cerium vanadium oxide (Ce6VO12) [R-3] / hybrid DFT (HSE06) / calculated Eg^dir 0.20 eV
Li2GeF6 [P42/mnm] / r2SCAN0 / calculated Eg^dir 10.54 eV / density 3.74 g/cm3 / E_hull (compound itself excluded from the hull) -70 meV per atom
barium hafnium nitride (BaHf4N6) [Cmcm] / hybrid DFT (HSE06) / calculated Eg^dir 1.20 eV
Cr4SiS8 [F-43m] / hybrid DFT (HSE06) / calculated Eg^dir 1.82 eV
Swarts reagent (SbF3) [Ama2] / hybrid DFT (HSE06) / calculated Eg^dir 6.35 eV
Mn3TeO6 [R-3] / hybrid DFT (HSE06) / calculated Eg^dir 2.51 eV / calculated band gap in the presence of spin-orbit coupling 2.51 eV [measured: band gap 2.6 eV (powder, UV-vis diffuse reflectance)]
Ag2CdSiTe3S [Cm] / HSE06+D3 / calculated Eg^dir 1.39 eV / calculated band gap in the presence of spin-orbit coupling 1.25 eV / density 5.82 g/cm3 / E_hull (compound itself excluded from the hull) 68 meV per atom
Cs2AsTe3 [P2_1/c] / hybrid DFT (HSE06) / calculated Eg^dir 1.51 eV
langasite-type La3Ga5SnO14 / DFT (r2SCAN) / calculated Eg^dir 4.22 eV [measured: band gap 4.6 eV (UV-vis absorption edge)]
RbScO2 [P63/mmc] / r2SCANh / calculated Eg^dir 5.33 eV / calculated band gap in the presence of spin-orbit coupling 4.87 eV / density 4.64 g/cm3 / E_hull (compound itself excluded from the hull) -31 meV per atom
barium sulfide (Ba2S3) [I4_1md] / hybrid DFT (HSE06) / calculated Eg^dir 2.57 eV / calculated band gap in the presence of spin-orbit coupling 2.57 eV
ScPaSe4 [R-3m] / r2SCANh / calculated Eg^dir 1.39 eV / calculated band gap in the presence of spin-orbit coupling 1.13 eV / density 6.61 g/cm3 / E_hull (compound itself excluded from the hull) 184 meV per atom
gallium aluminum nitride (Ga2AlN3) [Cmc2_1] / hybrid DFT (HSE06) / calculated Eg^dir 4.02 eV / calculated band gap in the presence of spin-orbit coupling 4.01 eV [measured: Ga2AlN3 (alloy, P63mc): band gap 4.09 eV (film, photoluminescence peak)]
gadolinium indate (GdInO3) [Pnma] / hybrid DFT (HSE06) / calculated Eg^dir 4.23 eV
chalcopyrite BeGeP2 / hybrid DFT (HSE06) / calculated Eg^dir 1.90 eV
barium lutetium bismuth oxide (Ba2LuBiO6) [R-3] / r2SCANh / calculated Eg^dir 3.50 eV / density 8.15 g/cm3 / E_hull (compound itself excluded from the hull) -101 meV per atom